Sr3GeO [Pnma] by TASK → calculated difference between the minimum direct gap and the fundamental gap with the TASK functional 0.00 eV
CaReN3 [C2/c] by G0W0 from r2SCAN (with r2SCAN's spin-orbit coupling added) → calculated Eg^dir (G0W0+SOC) 3.20 eV, calculated energy of the minimum direct gap above Eg in G₀W₀ with SO coupling 0.11 eV
Cu3Se2 [P-421m, no. 113] by DFT (r2SCAN) → V/N 17.3 Å3/atom [observed: volume = 17.56 Å³/atom (diffraction)]
Sc3AsTe3 [P21/m, no. 11], temperature: 300 by DFT (r2SCAN) (remark: without scattering by electrons) → r2SCAN Boltzmann-transport lattice thermal conductivity κl along the best-conducting direction at 300 K 5.10 W/(m·K), lattice contribution to the thermal conductivity at 300 K (directional average, single isotope per element, r2SCAN + BTE) 3.48 W/(m·K), κL along a at 300 K (BTE, r2SCAN) 2.92 W/(m·K), κph(300 K) parallel to b from the Peierls–Boltzmann equation at the r²SCAN level 5.10 W/(m·K), phonon thermal conductivity along the c axis at 300 K from r2SCAN Boltzmann transport calculations 2.09 W/(m·K)
La10Si8O3 [P6/mmm, no. 191] by r2SCAN+rVV10 → bulk modulus B0 86 GPa
Y3CBi [Cmcm, no. 63], no spin by rev-vdW-DF2 → density ρ 6.75 g/cm³
RaZnOSe [Cmcm, no. 63] by hybrid DFT (HSE06) → formation energy -1.79 eV atom⁻¹
Y3Cu2Ga9 [Immm, no. 71] by DFT (r2SCAN) → magnetization M 0.00 μB/atom
Ti4Zn2O [C2/m, no. 12] by DFT (PBEsol) → formation energy -0.93 eV atom⁻¹
Cr8O21 [P1], (001) surface by DFT (r2SCAN) (remark: may be polar) → specific surface energy 0.34 J m-2
La3BiSe6 [Cmc21] by DFT (r2SCAN) → V/N 31.1 Å3/atom
Zr5O2N5 [C2/m], (001) surface by DFT (r2SCAN) → specific surface energy 1.46 J m-2
Hg2SnSiAs4 [I-4, no. 82] by DFT (r2SCAN) → V/N 26.3 Å3/atom
B2 RuAl [Pm-3m] by DFT (r2SCAN) → V/N 13.3 Å3/atom [observed: volume = 13.39 Å³/atom (diffraction)]
Sr2Sn [Pnma] by HSE06 with spin-orbit coupling → n-side electron DOS mass 0.35 m_e, calculated offset of the lowest direct gap above the band gap 0.00 eV
TiAuAl [P63/mmc] by DFT (r2SCAN) → formation energy -0.56 eV atom⁻¹